First-principles data

[r2SCAN+D3(BJ)-ATM] Sc2S3 (C2/m), -0.75% uniaxial strain along [010]: mean electronic relative permittivity = 7.173, long-wavelength refractive index (mean over directions) = 2.678
[r2SCAN+D4] Mg₃HgS₄ (No. 215), under 1 GPa pressure: volume = 22.8 Å³/atom
[PET-OMat-S (machine-learned potential)] MnRu4Ga3 (R-3m), on the lattice of MnCo4Ga3 (remark: without LO-TO splitting): highest zone-center phonon = 309 cm-1
[DFT-r2SCAN] Cu₃AlS₄ (No. 121), +2.25% [001] uniaxial strain: lowest optical phonon at the zone centre (negative if imaginary) = 97.27 cm⁻¹
[DFT-r2SCAN] D022 vanadium trialuminide, +1.6% [100] uniaxial strain: density of states within about 0.2 eV of the Fermi level = 0.217 states/eV per atom, mean Fermi velocity = 2.041 10⁵ m/s, energy relative to the unstrained cell = 2.344 meV/atom, uniaxial stress, positive in tension = 3.231 GPa
[PET-OMAD-S+D3(BJ) (machine-learned potential)] Mg₂SSe (No. 166), (0001) in-plane biaxial strain of +1% (remark: without LO-TO splitting): highest zone-center phonon = 344 cm-1
[DFT-PBEsol] TiSiC₂ (No. 115), +1.6% [100] uniaxial strain: lowest optical phonon at the zone centre (negative if imaginary) = 256.1 cm⁻¹, mean lattice thermal conductivity at 300 K = 82.58 W/(m K), lattice thermal conductivity across the c axis at 300 K = 98.52 W/(m K), lattice thermal conductivity along the c axis at 300 K = 50.70 W/(m K), mean lattice thermal conductivity at 300 K with a single isotope of each element = 89.91 W/(m K)
[DFT-r2SCAN] Sc₆Si₂TeSe₃ (No. 5): formation energy = -1.46 eV/atom
[DFT-r2SCAN] MoCu₄Al₃ (No. 123), fixed MoRu₄Al₃ cell: magnetic moment = 0.17 μB/atom
[DFT-PBEsol] Mo₂CrMn₃ (No. 166), (0001) in-plane biaxial strain of +1%: volume = 12.3 Å³/atom
[HSEsol] BePbSb₂ (No. 122), (100) in-plane biaxial strain of +1%: theoretical band gap = 0.00 eV
[optB88-vdW] Ti₄GaSn (No. 187): density of states within about 0.2 eV of the Fermi level = 1.061 states/eV per atom
[PET-OMat-S (machine-learned potential)] NaGaSe2 (P-3m1): shear modulus (Hill average) = 17.30 GPa, Young's modulus (Hill average) = 45.75 GPa, elastic constant C11 = 82.32 GPa, elastic constant C12 = 39.68 GPa, elastic constant C13 = 18.02 GPa, elastic constant C33 = 74.71 GPa
[DFT-r2SCAN] V₄CP₂N (No. 164): lattice constant a = 3.061 Å, lattice constant c = 10.81 Å, density = 5.522 g/cm³, mean distance to the nearest neighbour = 2.143 Å
[HSE12] VRh3 (Pm-3m): lowest optical phonon at the zone centre (negative if imaginary) = 122.7 cm⁻¹
[DFT-PBEsol] Y₂H₂SOSe₂ (No. 6): mean electronic relative permittivity = 6.441, long-wavelength refractive index (mean over directions) = 2.538
[DFT-PBEsol] MgSiF₆ (magnesium hexafluorosilicate) (No. 225): volume = 12.3 Å³/atom
[DFT-PBEsol] MnNi₇ (No. 225), (001) in-plane biaxial strain of -1.5%: density of states within about 0.2 eV of the Fermi level = 1.254 states/eV per atom, spin polarisation near the Fermi level = -53.00 %, largest spin moment on one atom = 3.116 μB, energy relative to the unstrained cell = 4.593 meV/atom, mean in-plane stress, positive in tension = -4.675 GPa
[BEEF-vdW] Zr₃Cu₂NiGa₃ (No. 189): volume = 16.4 Å³/atom
[HSE06+D3(BJ)] SbSeBr (antimony selenobromide) (No. 156): theoretical smallest direct gap = 1.285 eV
[HISS] moganite (SiO2) (C2/c): theoretical smallest direct gap = 9.074 eV [experimental value: SiO2 (P42/mnm): optical gap = 8.75 eV (single crystal, 290 K, optical absorption threshold)]
[DFT-r2SCAN] Fe₇Al₂ (No. 164): lattice constant a = 4.096 Å, lattice constant c = 7.456 Å, density = 6.819 g/cm³, mean distance to the nearest neighbour = 2.442 Å, shortest distance from Fe to its first shell of neighbours = 2.389 Å, longest distance from Fe to its first shell of neighbours = 2.916 Å
[DFT-r2SCAN] CaCoMnGe₂ (No. 119), (001) in-plane biaxial strain of +1.5% (remark: without LO-TO splitting): highest zone-center phonon = 254 cm-1
[DFT-HSE06] MgCuZnCdSe4 (I-4): density of states within about 0.2 eV of the Fermi level = 0.571 states/eV per atom
[DD-r2SCANH] SnS₂ (tin disulfide) (No. 227): theoretical band gap = 2.51 eV [experimental value: SnS2 (2H): band gap = 2.18 eV]
[SevenNet-l3i5 (machine-learned potential)] FePb₃SeTe₃ (No. 160) (remark: not the ground state): bulk modulus = 36 GPa
[PET-OMAD-S (machine-learned potential)] Y₂ZrScP₂ (No. 71), (001) in-plane biaxial strain of +0.8%: energy relative to the unstrained cell = 1.507 meV/atom, mean in-plane stress, positive in tension = 1.475 GPa
[DFT-r2SCAN] LiHgBiF₆ (No. 143), +0.5% [0001] uniaxial strain: energy relative to the unstrained cell = 0.073 meV/atom, uniaxial stress, positive in tension = 0.396 GPa
[DFT-PBEsol] LaWN₃ (lanthanum tungsten nitride) (No. 6): volume = 12.8 Å³/atom
[MACE-MPA-0 (machine-learned potential)] LaYMn2Co2Sb4 (C222) (remark: doubtful: it relaxed to a cell whose proportions differ from the given one's by over 8%): volume = 21.0 Å³/atom
[PET-OMAD-S (machine-learned potential)] YCuS2 (P2/m) (remark: without LO-TO splitting): highest zone-center phonon = 331 cm-1
[B1WC] gamma-germanium nitride (No. 227), under 10 GPa pressure: theoretical smallest direct gap = 3.550 eV